## In3Co2Mn (space group P4/mmm)
PET-OMat-S (machine-learned potential) results
V/N: 16.0 Å³ per atom

## InSn2AgTe4 (space group Imma), Imma order with 46% unlike pairs
PBEsol results
V/N: 28.3 Å³ per atom

## Mo4WSi3 (space group I4/mcm)
PBEsol results
V/N: 14.1 Å³ per atom

## Sn3Hf2S6Se4 (space group P3m1), at 2 GPa
HSE06+D3 results
V/N: 22.6 Å³ per atom

## CuNb8 (space group I4/mmm)
PBEsol results
V/N: 16.9 Å³ per atom

## CrRh3 (space group Pm-3m), +2% biaxial strain in the (001) plane
PBEsol results
V/N: 13.4 Å³ per atom

## TaHf (space group Pm-3m), -2.25% biaxial strain in the (001) plane
r²SCAN results
V/N: 19.9 Å³ per atom

## Cu2SrS2 (space group I4/mmm)
optB88-vdW results
V/N: 18.2 Å³ per atom

## Hg2PbS3 (space group P3m1)
r²SCAN results
remark: doubtful: two programs disagree under PBEsol
V/N: 29.0 Å³ per atom

## BClBrI (space group P21/m), -0.5% biaxial strain in the (010) plane
HSE06+D3 results
V/N: 36.4 Å³ per atom

## ordered CaAl0.5Ga0.5SnH (space group P3m1)
MACE-MPA-0 (machine-learned potential) results
V/N: 20.4 Å³ per atom

## ordered Cs0.5Rb0.5LaO2 (space group P-6m2)
r²SCAN results
V/N: 20.4 Å³ per atom

## γ-GaSe (space group R3m), at 4.5 GPa
r²SCAN+rVV10 results
V/N: 22.2 Å³ per atom
measured: GaSe (P63/mmc) at ambient pressure: volume = 24.13 Å³/atom (diffraction)

## W2CrRuN4 (space group P3m1)
SevenNet-0 (machine-learned potential) results
V/N: 10.3 Å³ per atom

## D019 Ir3W
r²SCAN results
V/N: 14.5 Å³ per atom
measured: volume = 14.35 Å³/atom (diffraction)

## AlV3 (space group P4/mmm)
r²SCAN results
V/N: 13.8 Å³ per atom

## Zr3PtPdNiAl3 (space group P-62c)
PBEsol results
V/N: 16.8 Å³ per atom

## As4SiS8 (space group F-43m), at 4.5 GPa
PBEsol results
V/N: 19.8 Å³ per atom

## V2Ti2C3N (space group R-3m)
r²SCAN+rVV10 results
V/N: 9.3 Å³ per atom

## Nb3Ru5Ni4 (space group Pmmm), -2% biaxial strain in the (100) plane
HSE06 results
V/N: 13.0 Å³ per atom

## Nb2Co3Mo (space group R-3m)
r²SCAN results
V/N: 13.6 Å³ per atom

## MoTiGe (space group Pnma), -1% uniaxial strain along [010]
r²SCAN results
V/N: 15.7 Å³ per atom

## MoLi2O4 (space group Fd-3m)
r²SCAN results
V/N: 10.6 Å³ per atom
measured: MoLi2O4 (R-3): volume = 13.49 Å³/atom (150 K, diffraction)

## NbWGe2Si2 (space group C2/m), -0.8% biaxial strain in the (001) plane
r²SCAN results
V/N: 14.6 Å³ per atom